DFT results

Formula & Symmetry & Case & Theory & V/N [Å^3/atom] & experiment \\
\hline
BaSrSi & F-43m & - & GGA-PBEsol & 38.4 & - \\
tetragonal La$_2$ScCu & #99 & - & PET-OMat-S (machine-learned potential) & 26.7 & - \\
HfScZnGa & F-43m & - & GGA-PBEsol & 17.6 & - \\
rhombohedral SnSi$_3$ & #160 & - & MS-PBEl & 23.7 & - \\
C2N2 & Pbca & at 3 GPa & r2SCAN+D3(BJ)-ATM & 13.3 & - \\
scheelite-type scandium orthovanadate & #88 & - & GGA-PBEsol & 10.3 & ScVO4 (I41/amd): volume = 11.72 Å³/atom (diffraction) \\
3R-copper(I) gallium oxide & - & under biaxial strain of +0.5% in the (10$\bar{1}$0) plane & PET-OMat-S+D3(BJ) (machine-learned potential) & 11.2 & unstrained CuGaO2 (R-3m): volume = 11.32 Å³/atom (diffraction) \\
orthorhombic Ga$_2$NSb & #26 & +1.2% [100] uniaxial strain & PET-OMat-S (machine-learned potential) & 19.4 & - \\
trigonal TaTi$_3$C$_2$N$_2$ & #156 & - & r²SCAN & 10.6 & - \\
tetragonal Ag$_4$InGaO$_8$ & #82 & - & GGA-PBEsol & 11.5 & - \\
Rb4TeSe & P4/mmm & - & GGA-PBEsol & 45.9 & - \\
VTaGe4 & C2/m & at 20 GPa & r2SCAN+SOC & 13.8 & - \\
tetragonal BaAg$_2$GaGe & #107 & - & r²SCAN & 23.2 & - \\
tetragonal lead titanium oxide & - & under biaxial strain of +3% in the (100) plane & PET-OMAD-S+D3(BJ) (machine-learned potential) & 12.5 & unstrained PbTiO3 (P4mm): volume = 12.67 Å³/atom (158 K, diffraction) \\
tetragonal NiCoS$_2$ & #115 & +1.5% [100] uniaxial strain & rVV10 & 16.7 & - \\
rhombohedral InScO$_2$ & #166 & - & SG4 & 15.2 & - \\
tetragonal TaPb$_2$CGe$_2$ & #119 & - & r²SCAN & 23.0 & - \\
MnVSe4 & P2/m & - & rVV10 & 21.3 & - \\
cubic PdAlSn & #216 & - & optB88-vdW & 20.2 & - \\
monoclinic Ag$_5$AuO$_4$ & #12 & - & GGA-PBEsol & 16.0 & - \\
orthorhombic ZnAl$_3$ & #65 & - & GGA-PBEsol & 15.7 & - \\
cubic HfPtSi & #216 & pressurized to 7.5 GPa & GGA-PBEsol & 17.6 & HfPtSi (Pnma) at ambient pressure: volume = 15.91 Å³/atom (diffraction) \\
Cu3ScAl2O6 & C2/m & - & DFT-LDA & 10.4 & - \\
orthorhombic zinc metagermanate (ZnGeO$_3$) & #51 & - & rVV10 & 12.2 & - \\